Computed values

Formula  Space group  Case  Functional  Mean atomic volume [A^3/atom]  observed
beryllium oxide  F-43m, no. 216  biaxial ε_∥ = +1.5%, (001) plane  r2SCAN meta-GGA  7.0  unstrained BeO (P63mc): volume = 6.90 Å³/atom (diffraction)
Pd5ZnAs  P4/mmm, no. 123  -  PET-OMat-S (machine-learned potential)  15.8  -
Ga3Al2N2As3  R3m, no. 160  -  HSE12s  17.8  -
Ca2HgF6  Immm, no. 71  biaxial ε_∥ = +2.4%, (001) plane  r2SCAN meta-GGA  14.0  -
GaIn2Sb3  P3m1, no. 156  -  DFT (PBEsol)  32.6  -
Hg4S3Te  Amm2, no. 38  -  optB86b-vdW  28.6  -
Sn3Si3N8  R-3m  -  HISS+SOC  10.3  -
barium aluminum tantalate  Fm-3m, no. 225  P = 15 GPa  vdW-DF-cx  11.8  -
Sn3NO4F3  R3, no. 146  P = 10 GPa  HSE06 hybrid DFT  13.5  -
PbSn3Se4  Cmmm, no. 65  -  PET-OMat-S (machine-learned potential)  28.4  -
ZrSn2S5Se  P3m1, no. 156  biaxial ε_∥ = +0.8%, (0001) plane  sX-LDA  23.0  -
PoTe3Se8  P2/m, no. 10  -  PET-MAD-S 1.6+D3(BJ) (machine-learned potential)  28.0  -